First-principles data

Compound	Space group	System	Method	Remark	Result	measured
InGa2As2Sb (11-20) surface	P3m1	4.3 Å slab	HSE06+D3(BJ)	-	IP 5.52 eV	-
InN (11-20) surface	-	10.7 Å slab	PBEsol+D3	-	theoretical direct band gap 0.472 eV	bulk InN (wurtzite, P63mc): band gap 0.7 eV (298 K, approximate)
NiFe	-	(101) film, about 10 Å thick ({111} on the underlying cubic axes), with Mn for the outermost Fe	PBE	-	mean NN distance 2.479 angstrom; thickness excluding van der Waals radii 8.463 angstrom; shortest interatomic distance between a substituted site and the remainder of the film 2.523 angstrom	-
Ge2SiC (11-20) surface	R3m	3.5 Å slab	LDA	-	EA 4.32 eV	-
Zn5S2Se2Te	R3m	-	PBE	-	unit-cell parameter a 4.032 angstrom; lattice parameter c 49.54 angstrom; ρ 4.831 g cm⁻³; mean NN distance 2.425 angstrom; shortest interatomic distance d_min 2.336 angstrom	-
TaMoCN	P-6m2	(11-20) surface, 10.8 Å film	PET-OMAD-S (machine-learned potential)	-	specific surface energy 1.50 J m-2	-
Sc2CO (11-20) surface	P-6m2	5.7 Å slab	PBEsol	-	IP 2.96 eV	-
lonsdaleite Ge (11-20) surface	-	10.0 Å film with H-terminated surfaces	r2SCAN	-	EA 3.24 eV	-
RhSn (001) surface	P2_13	7.6 Å slab	MACE-MPA-0 (machine-learned potential)	-	specific surface energy 0.92 J m-2	-
AgAsO2	C2	(001) surface, 18.9 Å film	WC	doubtful: it includes the strain energy of another functional's geometry	specific surface energy 0.31 J m-2	-
Al3N2P	P3m1	neutral H interstitial defect (H_i), 24-atom host supercell	PBE	-	maximum host-atom displacement Δr_max 0.174 angstrom	-
Fe4CoNi3Al8	Pm-3m	-	EAM (force field)	-	Hill shear modulus 36.66 GPa; polycrystalline Young's modulus (Hill) 98.07 GPa; maximum phonon frequency at Γ (simulation cell) 338.2 cm^-1; formation energy referenced to the Fm-3m phases of FeNiAl2 and FeCoAl2 0.132 meV/atom; polycrystalline Poisson's ratio ν (Hill average) 0.338; aggregate compressional wave velocity V_P 5.328 km s⁻¹	-
Ga2Al3Sb5	Cm	Sn replacing Sb (Sn_Sb) (site 1 of 5), substitution level 1/15	LDA	doubtful	substitution energy 0.62 eV	-
FePtNi2 (110) surface	Imma	4.2 Å slab	BLYP	-	D(E) averaged from about 0.2 eV below to about 0.2 eV above E_F 1.056 states/eV per atom; spin polarization near E_F -71.98 %; max. atomic spin moment m_s 3.038 Bohr magnetons	-
Ta3CN2	Cm	-	PBEsol	-	D(E) averaged from about 0.4 eV below to about 0.4 eV above E_F 0.405 states/eV per atom	-
Li2AgAlN2	Pmn21	(100) surface, 6.4 Å film	HSE06@PBE	doubtful: the cells may differ in a second way, such as a distortion that only some of them made, so their differences needn't come from the stated change	theoretical direct band gap 2.201 eV	-
Ga3NAs2	I-4m2	(100) surface, 3.8 Å film	PBE	-	EA 4.44 eV	-
W3MoO12	Pmm2	vanadium replacing W (site 2 of 2), substitution level 1/6	PBEsol	-	unit-cell parameter a 5.278 angstrom; lattice constant b 10.54 angstrom; lattice parameter c 3.974 angstrom; average bond length at the dopant site (5 nearest neighbors) 1.823 angstrom; atomic volume change ΔΩ/Ω_0 -0.584 %	-
NbW2MoSe8	P-6m2	Br substituting for Se (site 3 of 4), 1 in 24	GFN1-xTB (tight binding)	-	D(E) averaged from about 0.4 eV below to about 0.4 eV above E_F 0.328 states/eV per atom	-
NaCl	-	-	PBE	doubtful: it includes the strain energy of another functional's geometry	heat of formation -1.86 eV per atom	formation enthalpy -411.2 kJ/mol (298 K, Kubaschewski thermochemical tables)
CuSnO2	P4mm	2D sheet, 4-layer-thick film	rev-vdW-DF2	doubtful	cleavage energy E_cl 0.29 J m-2	-
Bi2Sb4Se6Te3	C2/m	2D sheet, 2-layer-thick film	PBEsol+D3(BJ)	-	EA 4.58 eV	-
HfO2	-	(100)-oriented film, approximately 9 Å thick, with Sn on the outermost Hf sites	revTPSS	-	IP 5.48 eV	-
H4MnO2Cl2	C2/m	-	PBEsol	not the ground state	max. atomic spin moment m_s 4.036 Bohr magnetons	-
Ru2CoCuAl8	P4/mmm	neutral N interstitial defect (N_i), 24-atom host supercell	LDA	-	D(E) averaged from about 0.4 eV below to about 0.4 eV above E_F 0.343 states/eV per atom	-
rock-salt SnP	-	Ni replacing P (Ni_P), substitution level 1/16	PBE	-	D(E) averaged from about 0.4 eV below to about 0.4 eV above E_F 0.334 states/eV per atom	-
ScInNb2S4Se4	Cm	-	PBE+D3(BJ)	-	heat of formation -0.93 eV per atom	-
Hf4PtS8Te2	-	sheet	PBE	-	maximum phonon frequency at Γ (simulation cell) 331.7 cm^-1	-
InAlP2	Pmc2_1	neutral Al vacancy defect (v_Al), 32-atom host supercell	r²SCAN+rVV10	-	theoretical largest gap near E_F 1.541 eV; theoretical HOMO-LUMO energy gap ΔE_HL 0.000 eV	In0.5Al0.5P (zincblende random alloy, F-43m): smallest direct gap 2.6 eV (film, low-temperature optical absorption)
Au2InGa2	P63/mmc	-	r2SCAN	-	unit-cell parameter a 4.242 angstrom; lattice parameter c 12.97 angstrom; ρ 10.65 g cm⁻³; mean NN distance 2.664 angstrom; shortest interatomic distance d_min 2.616 angstrom	a = 4.205, c = 12.967 Å (powder X-ray diffraction)
wurtzite GaAs (11-20) surface	P6_3mc	12.2 Å slab	PBE	-	mean NN distance 2.474 angstrom; slab thickness between the outermost nuclei 10.59 angstrom; shortest interatomic distance d_min 2.445 angstrom	-
Be5O4S	R3m	neutral Be vacancy (site 4 of 5), 40-atom cell	LDA	doubtful	total spin magnetic moment of the cell 0.489 Bohr magnetons; max. atomic spin moment m_s 0.104 Bohr magnetons	-